Computed values

Within PET-OMAD-S (machine-learned potential), Pd2SeTe in P-6m2 (-1% biaxial strain in the (11-20) plane) is found to have a volume of 19.4 Å³ per atom.
Al₄SbAs₃ in #215 was studied in MACE-MPA-0 (machine-learned potential), where its Vickers hardness (empirical estimate) equals 4.597 GPa, its longitudinal speed of sound in a polycrystal equals 5.393 km/s, its transverse speed of sound in a polycrystal equals 2.825 km/s and its elastic Debye temperature equals 322.9 K.
WMo₂ReS₈ in #25 (+3% strain along [100], no Poisson relaxation) was studied in PBE+D3(BJ), where its density of states within about 0.4 eV of the Fermi level equals 0.262 states/eV per atom.
GaBN2 in R3m (at 10 GPa) was studied in PET-OMat-S (machine-learned potential), where its lowest optical phonon at the zone centre (negative if imaginary) equals 261.5 cm⁻¹.
In the lab, GaAs (F-43m) shows a highest zone-centre phonon of 268.2 cm⁻¹ (far-infrared ellipsometry). Within WC, zinc-blende GaAs (remark: without LO-TO splitting) is found to have a highest zone-center phonon of 268 cm⁻¹.
Within LDA+SOC, WMo₂Al in #40 (+2.4% axial strain in the [001] direction) is found to have a calculated band gap of 0.00 eV.
Within SevenNet-l3i5 (machine-learned potential), TaSiC₂ in #186 is found to have a volume of 12.4 Å³ per atom.
Within GFN1-xTB (tight binding), HfTi₅N₆ in #2 (remark: without LO-TO splitting) is found to have a highest zone-center phonon of 487 cm⁻¹.
In experiments on TaSSe (1T, P-3m1), the band gap is 0 eV (a metal, no gap). Within DFT-PBE, TaSSe in #164 (25% unlike-species pairs, P3̄m1 ordering) is found to have a calculated band gap of 0.00 eV.
chalcopyrite MgSiN2 in I-42d (-0.5% uniaxial strain along [001]) was studied in MACE-MPA-0+D3(BJ) (machine-learned potential), where its volume equals 10.5 Å³ per atom.
Sr2BiTaO6 in Amm2 was studied in DFT-PBEsol (remark: doubtful), where its electron effective mass equals 1.60 electron masses.
Fe₂OF₃ in #63 was studied in DFT-PBE (remark: not the ground state; doubtful), where its density of states within about 0.4 eV of the Fermi level equals 0.685 states/eV per atom, its spin polarisation near the Fermi level equals -82.33 % and its energy relative to the Amm2 structure equals 25.43 meV/atom.